compound & symmetry & case & functional & remark & result & expt. \\
\hline
IrTiSi & Pnma, orthorhombic & W$_{Ti}$, 1 in 8 & PET-OMat-S (machine-learned potential) & - & substitution energy 1.66 eV & - \\
NiNb$_2$S$_4$ & P-1, triclinic & - & DFT-r2SCAN & - & density of states within about 0.4 eV of the Fermi level 0.643 states/eV per atom & - \\
CdSiP2 & I-42d & (110) surface, 14.0 Å film & DFT-r2SCAN & - & surface energy 0.81 J/m2 & - \\
Ti4TaN4 & I4/m & (100) surface, 13.3 Å film & GAM & doubtful: it includes the strain energy of another functional's geometry & surface energy 2.11 J/m2 & - \\
IrAg2Zn8 & Immm & (001) surface, 11.3 Å film & DFT (LDA) & doubtful: it includes the strain energy of another functional's geometry & surface energy 1.59 J/m2 & - \\
In3Al3P5Sb & Pm & Ru substituting for In (next to 4 P), 1 in 6 & DFT-PBEsol & - & calculated gap between filled and empty levels 0.000 eV & - \\
Ir$_5$Cr$_4$V & P4/mmm, tetragonal & - & TPSS & - & density of states within about 0.4 eV of the Fermi level 1.002 states/eV per atom & - \\
InSc$_2$N & Cmcm, orthorhombic & (001) facet, 6.7 Å film & MS1 & - & density of states within about 0.2 eV of the Fermi level 0.540 states/eV per atom & - \\
PtFeTi$_2$ & P4/mmm, tetragonal & Zr$_{Ti}$, 1 in 16 & r2SCAN+SOC & - & density of states within about 0.4 eV of the Fermi level 0.794 states/eV per atom & - \\
A-site-ordered perovskite Cu$_3$Cr$_4$LaO$_{12}$ & - & N$_{O}$, 1 in 24 & r2SCAN+rVV10 & doubtful & density of states within about 0.4 eV of the Fermi level 0.308 states/eV per atom; spin polarisation near the Fermi level 65.92 %; net spin moment of the cell 13 μB; largest spin moment on one atom 2.046 μB & - \\
AuNiBaP & P4/nmm, tetragonal & (101) facet, 7.3 Å film & DFT-r2SCAN & - & mean distance to the nearest neighbour 2.579 Å; distance between the film's outermost nuclei 6.116 Å; shortest distance between two atoms 2.143 Å & - \\
Sn$_2$Pb$_3$SeTe$_4$ & I4/mmm, tetragonal & - & PET-OMAD-S (machine-learned potential) & - & bulk modulus 41 GPa & - \\
Co$_3$Ir$_6$ScZr$_2$ & C2/m, monoclinic & - & DFT-PBEsol & - & energy of formation -0.50 eV/atom & - \\
CoIrLaP$_2$ & I-4m2, tetragonal & neutral C$_{i}$, 25-atom cell, from the pure elements & DFT-HSE06 & doubtful: it includes the strain energy of another functional's geometry & defect formation energy 0.45 eV & - \\
UWB4 & Cmmm & Sr substituting for U, 1 in 4 & DFT-PBEsol & - & substitution energy 1.90 eV & - \\
PtNi & I4$_1$/amd, tetragonal & (001) facet, 9.5 Å film & DFT-PBEsol & - & mean distance to the nearest neighbour 2.577 Å; distance between the film's outermost nuclei 7.557 Å; shortest distance between two atoms 2.556 Å & - \\
rubidium manganese trichloride & Pm-3m, cubic & neutral V$_{Mn}$, 40-atom cell & DD-PBE0 & - & calculated widest gap near the Fermi level 3.029 eV; net spin moment of the cell 3 μB; largest spin moment on one atom 4.509 μB & - \\
SnHf$_2$S$_5$Se & Cm, monoclinic & 2D sheet, 2 layers & r2SCAN+D3(BJ) & - & cleavage energy 0.32 J/m2 & - \\
GaAlPAs & P3m1 & (11-20) surface, 7.8 Å film & PBEsol+D3 & doubtful: it includes the strain energy of another functional's geometry & surface energy 0.90 J/m2 & - \\
Ti2CrCN2 & I4mm & neutral N interstitial, 30-atom cell & r2SCAN+rVV10 & not the ground state & density of states within about 0.4 eV of the Fermi level 0.232 states/eV per atom; spin polarisation near the Fermi level -22.23 %; net spin moment of the cell 12.21 μB; largest spin moment on one atom 2.340 μB & - \\
Ru$_2$BaBP & I4mm, tetragonal & (100) facet, 4.0 Å film & DFT-PBEsol & - & work function 4.36 eV & - \\
HfMn2 & P63/mmc & - & SevenNet-0 (machine-learned potential) & - & volume 14.1 Å³/atom & volume = 14.79 Å³/atom (diffraction) \\
Rh4InSe8 & I-4m2 & Cl substituting for Se (4-fold site), 1 in 16 & DFT-PBEsol & - & substitution energy -0.40 eV & - \\
PbLaO$_2$Cl & P2$_1$/m, monoclinic & (010) facet, 8.2 Å film & SevenNet-0+D3(BJ) (machine-learned potential) & - & surface energy 0.67 J/m2 & - \\